Calculated properties

DFT-r2SCAN predicts that Pb2SiGeO6 (#225) has a formation energy of -1.77 eV atom⁻¹.

DFT-HSE06 gives CaSr3Pd (#42) a volume per atom of 44.5 Å3/atom.

DFT-r2SCAN gives BeCd3Te2Se2 (#35) a Debye temperature derived from elastic moduli of 203.1 K.

DFT-PBEsol predicts that a (11-20) thin film of Ti2InN (about 9 Å thick (on the ordered crystal's own axes)) has an a-axis lattice constant of 5.307 Å, a unit-cell parameter b of 7.152 Å, a mean nearest-neighbour (NN) spacing of 2.235 Å and an out-of-plane distance between the outermost atoms of 8.057 Å.

DFT-PBEsol gives nitrogen at the oxygen position (site 6 of 8) in MgCd2ZnO4 (#8) (6.25% N) a total spin magnetic moment of the cell of 1 Bohr magnetons and a maximum local spin moment of 0.528 Bohr magnetons.

HISS gives Ba2InO3Cl (1 0 0) (#129) (8.4 Å film) an ionization potential (IP) of 5.83 eV.

rMS-RPBEl gives SrZrPI (11-20) (#160) (6.0 Å film) a DOS within ~0.2 eV of EF of 0.602 states/eV per atom.

PBEsol+DMFT predicts that the (001) surface of NbIr2 (I41/amd) (12.0 Å film) has a maximum PM-phase persistent d-shell moment of 0.126 Bohr magnetons, a largest instantaneous d-electron local moment of 1.721 Bohr magnetons and a ratio of the quasiparticle effective mass to the band mass of 1.044.

DFT-PBEsol gives a (110) thin film of WCr3 (about 8 Å thick, with Mo for the outermost Cr) a DOS within ~0.2 eV of EF of 0.971 states/eV per atom.

GAM predicts that Ir2AuTe4 (Fd-3m) has a DOS within ~0.4 eV of EF of 0.412 states/eV per atom.

DFT-PBEsol predicts that Pt3Cu2 (#83) has a formation energy of -0.09 eV atom⁻¹.

DFT-PBEsol gives a (100) thin film of Rh3Sn4 (about 12 Å thick, with Co for the outermost Rh) a mean nearest-neighbour (NN) spacing of 2.565 Å, an out-of-plane distance between the outermost atoms of 10.69 Å and a distance from a substituent to the closest unsubstituted atom of the slab of 2.479 Å.

PBEsol+SOC predicts that tungsten at the gallium position in NaCl-type GaN (1 in 16) (remark: doubtful: the moment doesn't fit the electron count, so bands are partly filled on this k-mesh) has a total spin magnetic moment of the cell of 2.117 Bohr magnetons, a maximum local spin moment of 1.493 Bohr magnetons and a maximum absolute m_orb over all atomic sites of 0.372 Bohr magnetons.

DFT-r2SCAN gives Rb2SiF6 (#225) a volume per atom of 16.4 Å3/atom.

HSEsol gives a freestanding sheet of Hf3TiS2Se6 (#5) (1 layer) a calculated VBM–CBM gap of 0.91 eV.

DFT-r2SCAN predicts that ruthenium at the germanium position in D019 Fe3Ge (#194) (1 in 6) has an a-axis lattice constant of 5.150 Å, a c lattice constant of 4.301 Å, an average nearest-neighbor distance at the 12-coordinate dopant site of 2.637 Å and a ΔV_atom/V_atom of 0.947 %.

PET-MAD-S 1.6 (machine-learned potential) predicts that B4AlSbP2As2 (#44) has a volume per atom of 15.1 Å3/atom.

DFT-r2SCAN gives SnGe2 (0 0 1) (#12) (8.2 Å film, hydrogen-capped) a surface energy γ relative to the bulk crystal and gas-phase H2 of 0.345 J m⁻².

AM05 gives a neutral vacancy on the niobium sublattice (site 2 of 4) in Nb2AsP (#5) (36-atom cell) a calculated energy of the lowest unoccupied state relative to the highest occupied state of 0.000 eV.

DFT-r2SCAN gives ZrCoSi (#129) a volume per atom of 14.9 Å3/atom.

TPSS predicts that β-Mg2SiO4 (remark: doubtful: it includes the strain energy of another functional's geometry) has a formation energy of -2.88 eV atom⁻¹. Measurements on Mg2SiO4 (Imma) find a formation enthalpy of -2147 kJ/mol, or -3.179 eV/atom (powder, 298 K, drop-solution calorimetry).

DFT-r2SCAN predicts that NaRaIrH6 (1 1 0) (#216) (8.4 Å film) (remark: doubtful: the cells may differ in a second way, such as a distortion that only some of them made, so their differences needn't come from the stated change) has a calculated smallest direct gap of 3.416 eV.

DFT-r2SCAN gives SrCaAg3 (0 0 1) (#63) (9.3 Å film) a DOS within ~0.2 eV of EF of 0.479 states/eV per atom.

DFT-r2SCAN gives vanadium at the lead position in rock salt PbSe (1 in 16) a total spin magnetic moment of the cell of 3 Bohr magnetons and a maximum local spin moment of 2.732 Bohr magnetons.